Calculations on monoclinic Mn2Co2ZnO8 (space group #5) with PBE+U yield a ΔHf of -1.5 eV/atom.

With revTPSS, we obtain for a sheet of BiAsSe2Te an ionization potential of 5.6 eV.

Calculations on monoclinic Mn2P2S3Se3 (space group #8) with PBE0 yield a largest atomic spin magnetic moment of 4.445 μB. Experiment gives MnPS1.5Se1.5 (alloy, layered rhombohedral, MnPSe3 type, R-3) an ordered moment of 4.37 μB (for Mn, 15 K, neutron magnetic PDF).

With DFT (PBEsol), we obtain for monoclinic Al3GaZn2O8 (space group #8) a unit-cell edge length a of 17.13 Å, a cell length b of 3.091 Å, a cell length c of 5.352 Å, a crystallographic density Dx of 4.825 g/cm3, an average nearest-neighbor distance ⟨dNN⟩ of 1.903 Å and a β angle of the conventional unit cell of 95.98 °.

Calculations on Al2CoO4 spinel ([110] axis strained uniaxially by -2.4%) with DFT-LDA (remark: doubtful) yield an electron effective mass m* of 2.21 m_e.

With DFT (PBE), we obtain for Pd4GeSi3 (space group Pm) an average distance from the Pd site to its 10 nearest neighbors of 2.706 Å.

Calculations on HfMoTe4 (space group Pmn21) with rev-vdW-DF2 yield a mean atomic volume of 28 Å³ per atom.

With r2SCAN meta-GGA, we obtain for IrCuAl6 (space group P-6m2) a density of states within about 0.2 eV of the Fermi energy of 0.304 states/eV per atom.

With MACE-MPA-0 (machine-learned potential), we obtain for tetragonal Co3Ru3MoTi (space group #115) a ΔHf of -0.1 eV/atom.

With DFT (PBE), we obtain for monoclinic Nb2S5 (space group #10) a lowest zone-center optical phonon frequency (negative if imaginary) of -140.6 cm-1.

With SevenNet-0 (machine-learned potential), we obtain for LaYAl2O6 (space group I-42m) (-0.5% biaxial strain in the (001) plane) a mean atomic volume of 11 Å³ per atom.

With SevenNet-0 (machine-learned potential), we obtain for Ta2AsP (space group P-6m2) (+3% uniaxial strain along [11-20], other dimensions held) (remark: without LO-TO splitting) a highest optical phonon frequency at Γ of 287 cm-1.

With DFT (PBE), we obtain for pretulite (ScPO4) a theoretical bandgap of 4.6 eV. Experiment gives it a band gap of 7.2 eV.

Calculations on rhombohedral Ni3PtCo3 (space group #160) with revPBE (remark: doubtful: it includes the strain energy of another functional's geometry) yield a ΔHf of 0.1 eV/atom.

Calculations on trigonal Hf3Sr2BaO9 (space group #164) with r2SCAN meta-GGA yield an electron effective mass m* of 0.48 m_e.

With PET-OMAD-S (machine-learned potential), we obtain for orthorhombic ordered Ge0.25Si0.75 (space group #25) (P = 2 GPa) a mean atomic volume of 20 Å³ per atom.

Calculations on rhombohedral MoSeTe (space group #160) with PBE+D3(BJ) yield a bulk modulus B0 of 53 GPa.

With HSE06 hybrid DFT, we obtain for hexagonal Sc2F3Cl3 (space group #187) (keeping the Lu2F3Cl3 lattice) a theoretical bandgap of 3.6 eV.

Calculations on trigonal MoCrTaC3 (space group #156) with DFT (PBE) yield a theoretical bandgap of 0.0 eV.

Calculations on hexagonal CrTaC2 (space group #187) with DFT (PBE) yield a mean atomic volume of 12 Å³ per atom.

Calculations on fluorite-type CuAl2 with EAM (force field) yield a mean atomic volume of 17 Å³ per atom. Measurements on CuAl2 (I4/mcm) find a volume of 14.96 Å³/atom (diffraction).

Calculations on Nb2Si2CGe3 (space group Amm2) with DFT (PBEsol) yield a density of states within about 0.2 eV of the Fermi energy of 0.642 states/eV per atom.

With vdW-DF2, we obtain for LiCuS2 (space group Pnnm) (-1.5% biaxial strain in the (010) plane) an energy relative to the unstrained structure of 1.980 meV/atom and an average of the two in-plane principal stresses (tension taken as positive) of -1.163 GPa.

With SevenNet-l3i5 (machine-learned potential), we obtain for monoclinic MoW3GeSi7 (space group #8) ((001) in-plane biaxial strain of +1.2%) an energy relative to the unstrained structure of 4.445 meV/atom and an average of the two in-plane principal stresses (tension taken as positive) of 4.175 GPa.

Calculations on trigonal Al3Ga3As5Sb (space group #156) ((0001) in-plane biaxial strain of -1%) with DFT (PBEsol) yield a lowest zone-center optical phonon frequency (negative if imaginary) of 35.82 cm-1.

With PET-OMat-S (machine-learned potential), we obtain for tetragonal FeMnP (space group #129) a C44 of 83.46 GPa and a Γ-point frequency of the computational cell's topmost phonon branch of 437.8 cm-1.

Calculations on rhombohedral IrFe (space group #166) ((0001) in-plane biaxial strain of -1.5%) with DFT (PBEsol) yield a unit-cell edge length a of 2.611 Å, a cell length c of 12.71 Å, a crystallographic density Dx of 16.47 g/cm3, an average nearest-neighbor distance ⟨dNN⟩ of 2.600 Å, a shortest Fe–neighbor distance in the first coordination shell of 2.600 Å and a longest Fe bond length in the first coordination shell of 2.611 Å.

With DFT-LDA, we obtain for rhombohedral AlGa2InSb4 (space group #160) ([11-20] axis strained uniaxially by -3%) an energy relative to the unstrained structure of 6.778 meV/atom and a uniaxial stress σ (positive in tension) of -2.525 GPa.

With DFT (PBE), we obtain for griceite (LiF) (+1% axial strain along [001] at fixed cross-section) an energy relative to the unstrained structure of 0.048 meV/atom and a uniaxial stress σ (positive in tension) of 1.071 GPa.

With GW (G0W0@PBE), we obtain for Ge4Se3Te (space group Pm) a theoretical lowest direct bandgap of 1.109 eV.

With HSE06@PBE, we obtain for a 2D sheet of WSSe (in-plane εxx = εyy = -1%) a theoretical bandgap of 2.3 eV.

With DFT-LDA, we obtain for 3R-TaS2 (initial symmetry R3m, configuration 1) (remark: doubtful: it includes the strain energy of another functional's geometry) an E − E_2H of 5.21 meV/atom.